At the PBE level, the iridium nickel silicide IrNiSi<sub>2</sub> (space group P4mm, no. 99) (remark: without LO-TO splitting) shows a highest-frequency Γ mode without LO–TO splitting of 394 cm⁻¹.

At the PBE+D3(BJ) level, the indium gallium sulfide InGaS<sub>2</sub> (space group P-6m2, no. 187) shows a volume per atom of 23.7 Å³/atom.

According to PBE, the potassium indium hafnium selenide KInHf<sub>2</sub>Se<sub>6</sub> (space group Amm2, no. 38) has a density of electronic states g(E) within roughly 0.2 eV on either side of the Fermi level of 0.314 states/eV per atom.

At the LDA level, the barium scandium niobium oxide Ba<sub>2</sub>ScNbO<sub>6</sub> (space group P4/mmm, no. 123) (P = 7.5 GPa) shows a calculated VBM–CBM gap of 0.43 eV.

At the HSE06@PBE level, a 2D sheet of PbSb<sub>2</sub>Te<sub>4</sub> shows an electron affinity χ of 4.22 eV.

According to PBE, fcc platinum has a bulk elastic modulus of 253 GPa. As measured, Pt (Fm-3m) has a bulk modulus of 276.4 GPa (300 K).

At the PBEsol level, La<sub>3</sub>Y<sub>3</sub>TaNbO<sub>14</sub> (space group P1, no. 1) shows a volume per atom of 13.7 Å³/atom.

According to PBE, intermetallic Ru<sub>3</sub>Ni (space group Pmmm, no. 47) (+2% biaxial (001) strain at constant perpendicular cell length) has a calculated VBM–CBM gap of 0.00 eV.

At the PBE level, MgHg<sub>3</sub>S<sub>3</sub>Se (space group Pm, no. 6) (+2% equibiaxial strain in (001)) shows an E<sub>strained</sub> − E<sub>unstrained</sub> of 4.513 meV atom⁻¹ and an average in-plane normal stress (+ tensile, − compressive) of 1.371 GPa.

At the HSE06@PBE level, a 2D sheet of antimony(III) iodide shows a calculated lowest direct band-gap energy E<sub>dir</sub> of 3.000 eV.

At the PBE level, LaCuOSe (space group P4/nmm) (-1% biaxial strain in the (110) plane) shows a volume per atom of 18.2 Å³/atom. In the lab, unstrained LaCuOSe (P4/nmm) shows a volume of 18.19 Å³/atom (diffraction).

According to LDA, Cu (space group Fm-3m) has a volume per atom of 10.9 Å³/atom. In the lab, it shows a volume of 11.81 Å³/atom (diffraction).

According to SevenNet-l3i5 (machine-learned potential), Li<sub>4</sub>GeCO<sub>6</sub> (space group C2, no. 5) (P = 8 GPa) has a volume per atom of 9.2 Å³/atom.

According to PBE+D3(BJ), AlB<sub>3</sub>As<sub>4</sub> (space group Imm2, no. 44) has a theoretical density of 3.866 g/cm³, an average nearest-neighbor distance ⟨d<sub>NN</sub>⟩ of 2.012 Å, an a of 3.514 Å, a lattice parameter b of 13.98 Å, a c-axis length of 6.278 Å and a mean first-shell distance at the As site of 2.015 Å.

At the EAM (force field) level, intermetallic Mg<sub>3</sub>Au (space group P6<sub>3</sub>/mmc, no. 194) (-1.6% equibiaxial strain in (0001)) shows an E<sub>strained</sub> − E<sub>unstrained</sub> of 4.648 meV atom⁻¹ and an average in-plane normal stress (+ tensile, − compressive) of -2.122 GPa.

At the HSEsol level, HfZrS<sub>2</sub>Se<sub>2</sub> (space group P-3m1, no. 164) (-2% equibiaxial strain in (0001)) (remark: doubtful: the step to a band edge, which was taken from another method's bands, may not hold here) shows a calculated VBM–CBM gap of 0.26 eV.

At the r2SCAN level, the cesium lead tin bromide Cs<sub>2</sub>PbSnBr<sub>6</sub> (space group Fm-3m, no. 225) (-0.8% [001] uniaxial strain) shows a harmonic average of the effective mass of holes over crystal directions of 0.115 m₀, an E<sub>strained</sub> − E<sub>unstrained</sub> of 0.466 meV atom⁻¹ and a σ (uniaxial, tension positive) of -0.409 GPa.

At the PBEsol level, Co3GeSi2 (space group Cmmm) shows an E<sub>f</sub> of -0.35 eV per atom.

According to r2SCAN, L10 MnGa (space group P4/mmm, no. 123) (P = 9 GPa) (remark: without LO-TO splitting) has a highest-frequency Γ mode without LO–TO splitting of 291 cm⁻¹.

At the LDA level, the gallium aluminum nitride GaAlN<sub>2</sub> (space group P3m1, no. 156) (+4.5% equibiaxial strain in (0001)) shows a calculated lowest direct band-gap energy E<sub>dir</sub> of 2.205 eV.

According to rev-vdW-DF2, Ge2InBiTe5 (space group P3m1) has a volume per atom of 30.3 Å³/atom.

According to PBE, the hafnium molybdenum niobium nitride HfMoNbN<sub>3</sub> (space group Imm2, no. 44) (P = 16 GPa) has a density of electronic states g(E) within roughly 0.2 eV on either side of the Fermi level of 0.379 states/eV per atom.

According to PBEsol, GaAlCO (space group P6<sub>3</sub>mc, no. 186) (remark: doubtful) has a static relative permittivity of 23.6.

According to PBE0, YInAlN3 (space group P4mm) (remark: doubtful: the step to a band edge, which was taken from another method's bands, may not hold here) has a calculated VBM–CBM gap of 1.71 eV.